Calculated properties

chalcopyrite zinc tin phosphide, +1% biaxial strain in the (001) plane; hybrid DFT (HSE06); calculated E<sub>g</sub> 1.6 eV [observed: unstrained ZnSnP2 (I-42d): band gap = 1.45 eV (298 K)]
Ge2 In1 Lu1 O7 (C2/m, no. 12); BEEF-vdW; median photon energy of the optical transitions 9.111 eV
CoPtRu2Al4 (P4mm); SevenNet-0 (machine-learned potential); formation energy -0.8 eV/atom
MgCd2Te3 (P3m1); HSE06@PBE; calculated E<sub>g</sub> 1.9 eV
Cd4 S3 Te3 Zn2 (Cm, no. 8), -0.5% biaxial strain in the (001) plane; DFT (r2SCAN); strain energy 0.543 meV/atom; direction-averaged in-plane stress σ<sub>ip</sub> (positive for tension) -0.498 GPa
TaRe3S4Te4 (Pm); optB88-vdW; electronic DOS in a window of about ±0.4 eV centered on the Fermi energy 0.230 states/eV per atom
C1 N1 V1 Zr1 (P4mm, no. 99), on the lattice of TiZrCN; DFT (r2SCAN) (remark: doubtful: two programs disagree under PBEsol); reflectance (589 nm) 41.74 %; extinction coefficient at 589 nm 2.190
Zr2MnIr2CuAl2 (Fmm2), +0.75% biaxial strain in the (100) plane; DFT (r2SCAN); V/N 15 Å3/atom
Ag2ZnSiSTe3 (Cm); hybrid DFT (HSE06); calculated smallest direct gap 1.089 eV
Cd1 Ga1 In1 O4 (R3m, no. 160); hybrid DFT (HSE06) (remark: doubtful: it includes the strain energy of another functional's geometry); formation energy -1.6 eV/atom
Ni6 Pd2 Sb1 Sn3 (Pmm2, no. 25), +1% uniaxial strain along [001]; r²SCAN+rVV10; V/N 16 Å3/atom
Pd3Co (P63/mmc), +0.75% biaxial strain in the (0001) plane; DFT (r2SCAN); net magnetization 0.8 μB per atom [observed: unstrained Pd3Co (phase not stated): saturation moment per atom = 0.85 μB (extrapolated to 0 K and infinite field, magnetic induction)]
Se1 Te2 (P6<sub>3</sub>mc, no. 186), +1.5% uniaxial strain along [0001]; HSE06+D3; mean transverse normal strain -0.149 %
Pd5 Sb1 Tl1 (P4/mmm, no. 123); BEEF-vdW; formation energy -0.3 eV/atom
Ba2FePbO6 (P4/mmm); MACE-MPA-0 (machine-learned potential) (remark: without LO-TO splitting); top zone-centre optical mode 638 cm⁻¹
O6 Ta2 Ti1 (C2/m, no. 12), C2/m order with 33% unlike pairs; DFT (r2SCAN); formation energy -3.1 eV/atom
Ag1 Ba1 Ge1 Na1 S4 (I-4, no. 82), on the lattice of NaBaAgSnS4; SCAN+rVV10; harmonic average of the effective mass of holes over crystal directions 1.231 m_0
S2 Sc1 Sr1 (Imma, no. 74), C2/m order; hybrid DFT (HSE06); calculated E<sub>g</sub> 0.0 eV
Mo1 Nb1 Se8 Ta2 (Pmm2, no. 25); PET-OMat-S (machine-learned potential) (remark: doubtful: it includes the strain energy of another functional's geometry); formation energy -0.8 eV/atom
Ag4 Mg8 Pd2 Si1 Sn1 (C2/m, no. 12), at 9 GPa; DFT-PBEsol; V/N 16 Å3/atom
Mg2PbO4 (C2/m); CAM-B3LYP; strong-absorption onset (α = 10 μm⁻¹) 6.133 eV; reflectance (589 nm) 7.887 %; real refractive index (589 nm) 1.781; extinction coefficient at 589 nm 0.000; real refractive index (193 nm) 2.180; extinction coefficient at 193 nm 0.255
Hf1 Se6 Ti2 (C2/m, no. 12); rev-vdW-DF2; formation energy -1.2 eV/atom
Co5 Mo1 Ta1 W1 (Cm, no. 8); DFT (LDA) (remark: doubtful: it includes the strain energy of another functional's geometry); formation energy -0.1 eV/atom
C9H9ClN2O2 (P-1), +1.6% biaxial strain in the (001) plane; HSE06+D3(BJ); V/N 10 Å3/atom [observed: unstrained C9H9ClN2O2 (P-1): volume = 10.20 Å³/atom (298 K, diffraction)]
Al1 Pd2 Pt2 (I4/mmm, no. 139); sX-LDA; electronic DOS in a window of about ±0.2 eV centered on the Fermi energy 0.400 states/eV per atom
Bi2 Ge2 Se5, sheet; TPSS; effective mass of electrons 0.12 m_0
L10 AuCu (P4/mmm), -3% biaxial strain in the (100) plane; DFT (r2SCAN); electronic DOS in a window of about ±0.2 eV centered on the Fermi energy 0.264 states/eV per atom; Fermi velocity averaged over the Fermi surface 11.94 10⁵ m/s; direction-averaged in-plane stress σ<sub>ip</sub> (positive for tension) -1.380 GPa
Nb1 Re1 S3 Se1 (P3m1, no. 156); r²SCAN+rVV10; electronic DOS in a window of about ±0.2 eV centered on the Fermi energy 0.632 states/eV per atom; spin polarization near E<sub>F</sub> 38.97 %; maximum local spin moment 0.638 μB
manganese ditelluride (MnTe<sub>2</sub>) (R-3m, no. 166); DFT (LDA); V/N 24 Å3/atom [observed: MnTe2 (Pa-3): volume = 27.89 Å³/atom (diffraction)]
Ba1 Ir1 O6 Si1 (P312, no. 149), +6.75% shear strain between [0001] and [11-20]; DFT-PBEsol; electronic DOS in a window of about ±0.2 eV centered on the Fermi energy 0.609 states/eV per atom; spin polarization near E<sub>F</sub> 27.47 %; maximum local spin moment 0.643 μB
NdRh6Ge4 (P-6m2); DFT (r2SCAN); V/N 16 Å3/atom
Ge1 Ir1 Sr2 (R3m, no. 160); MACE-MPA-0 (machine-learned potential); formation energy -0.5 eV/atom